| Compound | Symmetry | Case | Functional | Remark | Result | experiment |
|---|---|---|---|---|---|---|
| cubic ordered CoAl<sub>0.25</sub>Ga<sub>0.75</sub> | Im-3m | - | PET-OMat-S (machine-learned potential) | - | bulk modulus 173 GPa | - |
| ordered Sn<sub>0.5</sub>Ge<sub>0.25</sub>Si<sub>0.25</sub> | - | slab cut parallel to the (010) plane, thickness ≈ 8 Å, indices referred to the ordered cell, Pb substituted for the outermost Ge | WC | - | density of states N(E) averaged over approximately E<sub>F</sub> ± 0.2 eV 0.463 states/eV per atom | - |
| orthorhombic TaScBa<sub>2</sub>O<sub>6</sub> | Amm2 | - | RPBE | doubtful: it includes the strain energy of another functional's geometry | formation energy from the elements -2.93 eV/atom | - |
| trigonal WSSe | P-3m1 | neutral tungsten-site vacancy, relative to the pure elements, supercell of 24 atoms | PBE+D3(BJ) | - | ΔE<sub>f</sub> 5.33 eV | - |
| (1 0 0) monoclinic PdRuGe<sub>2</sub> surface | P2<sub>1</sub> | 9.7 Å thick film | PBE | - | electron work function 4.42 eV | - |
| (0 0 1) monoclinic Ti<sub>2</sub>FeS<sub>4</sub> surface | C2/m | 10.1 Å thick film | PBEsol | - | electron work function 5.05 eV | - |
| NaMgF3 | Pnma | (100) surface, 5.5 Å film | PBE | - | ionisation energy 7.54 eV | - |
| chalcopyrite ZnGeP2 | I-42d | Ga substituting for Ge, 1 in 8 | LDA | - | unit-cell parameter a 5.364 Å; c-axis length 10.71 Å; average distance from the dopant site to its 4 nearest neighbors 2.324 Å; per-atom volume change ΔV/V<sub>0</sub> -0.111 % | - |
| NiW | - | (110) film, about 9 Å thick | PBE | - | density of states N(E) averaged over approximately E<sub>F</sub> ± 0.2 eV 0.896 states/eV per atom | - |
| hexagonal vanadium disilicide | - | - | r²SCAN | - | density of states N(E) averaged over approximately E<sub>F</sub> ± 0.2 eV 0.553 states/eV per atom | - |
| rhombohedral ordered Cd<sub>0.4</sub>Zn<sub>0.6</sub>S<sub>0.8</sub>Te<sub>0.2</sub> | R3m | - | PET-OMat-S (machine-learned potential) | - | average volume per atom 24.2 Å3/atom | - |
| InSb | Cmcm | Sn substituting for In (next to 6 Sb), 1 in 12 | PET-OMat-S (machine-learned potential) | - | energy of substitution 0.13 eV | - |
| Mg3H2Cl4 | I4/mmm | (100) surface, 10.9 Å film | MACE-MPA-0 (machine-learned potential) | - | surface formation energy 0.12 J/m2 | - |
| (1 0 0) monoclinic W<sub>3</sub>VGe<sub>2</sub>Si<sub>6</sub> surface | C2/m | 3.9 Å thick film | PBE | - | electron work function 4.68 eV | - |
| rhombohedral cesium germanium bromide | - | silver-for-germanium substitution, 1-in-7 replacement | PBEsol | - | unit-cell parameter a 7.704 Å; c-axis length 9.439 Å; average distance from the dopant site to its 6 nearest neighbors 2.772 Å; per-atom volume change ΔV/V<sub>0</sub> -2.869 % | - |
| (11-20) rhombohedral InGaAsBi surface | R3m | 8.8 Å thick film | PBEsol | - | calculated E<sub>g</sub> (direct) 0.559 eV | - |
| rhombohedral ordered AlP<sub>0.5</sub>As<sub>0.5</sub> | R3m | tin-for-aluminum substitution (next to 1 As and 3 P), 1-in-14 replacement | rSCAN | doubtful: it includes the strain energy of another functional's geometry | energy of substitution 2.34 eV | - |
| rhombohedral InSbSTe<sub>2</sub> | R3m | 2D sheet, layer count 1 | MACE-MPA-0+D3(BJ) (machine-learned potential) | - | formation energy from the elements -0.21 eV/atom | - |
| tetragonal Nb<sub>2</sub>ScLaO<sub>8</sub> | I-4 | - | PBE | doubtful | conduction-band effective mass 2.15 m₀ | - |
| Tl3SiF7 | P4/mbm | - | r²SCAN | - | average volume per atom 16.4 Å3/atom | - |
| monoclinic MoZr<sub>3</sub>C<sub>4</sub> | C2/m | - | PET-OMat-S (machine-learned potential) | - | isotropic shear modulus μ (Hill approximation) 165.0 GPa; Young's modulus E in the Hill approximation 403.1 GPa; isotropic Poisson ratio (VRH) 0.222 | - |
| RuNiSi2 | - | (110) film, about 8 Å thick, with V for the outermost Ru | PBEsol | - | electron work function 4.48 eV | - |
| HfTiO4 | P4/nbm | - | MACE-MPA-0 (machine-learned potential) | - | formation energy from the elements -3.41 eV/atom | HfTiO4 (orthorhombic alpha-PbO2 type, disordered, Pbcn): formation enthalpy -2034 kJ/mol (powder, 298 K, oxide-melt solution calorimetry with tabulated oxide enthalpies) |
| δ-tungsten mononitride | - | molybdenum-for-tungsten substitution, 1-in-18 replacement | PBE | - | energy of substitution -0.63 eV | - |
| LaLuCO | R3m | - | PBEsol | - | unit-cell parameter a 3.552 Å; c-axis length 17.60 Å; density ρ 8.857 g/cm^3; mean nearest-neighbour distance 2.453 Å; shortest interatomic distance 2.412 Å | - |
| CdI2-type hafnium disulfide | - | 2D sheet, 2L | LDA | - | EA 5.50 eV | - |
| 2H-tin disulfide | - | 2D sheet, 4L | LDA | - | reciprocal of the direction-averaged inverse hole effective mass 1.671 m₀ | - |
| triclinic ZrCdAu<sub>6</sub>SeS<sub>5</sub> | P1 | - | PBEsol | - | mean nearest-neighbour (NN) distance of sulfur for a coordination number of 3 2.433 Å | - |
| cubic Mn<sub>2</sub>MoSi | Fm-3m | neutral manganese-on-silicon antisite defect, relative to the pure elements, supercell of 32 atoms | PBE | doubtful: it includes the strain energy of another functional's geometry | ΔE<sub>f</sub> 1.12 eV | - |
| orthorhombic Mg<sub>6</sub>SiSnGe | Imm2 | - | LAK | - | reciprocal of the direction-averaged inverse hole effective mass 0.214 m₀ | - |
| tetragonal ordered Rb<sub>0.5</sub>K<sub>0.5</sub>Br<sub>0.5</sub>I<sub>0.5</sub> | P4/mmm | barium-for-rubidium substitution, 12.5% Ba doping | B3LYP | - | calculated largest E<sub>g</sub> near the Fermi energy 4.525 eV; calculated gap between the highest occupied and lowest unoccupied levels 0.000 eV; net spin magnetic moment per cell 0.977 μ_B; maximum atom-resolved spin moment 0.005 μ_B | - |
| trigonal ordered Sn<sub>0.25</sub>Ge<sub>0.375</sub>Si<sub>0.375</sub> | P3m1 | gallium-for-silicon substitution (site 3 of 3), 1-in-12 replacement | PBE | doubtful: it includes the strain energy of another functional's geometry | energy of substitution -0.22 eV | - |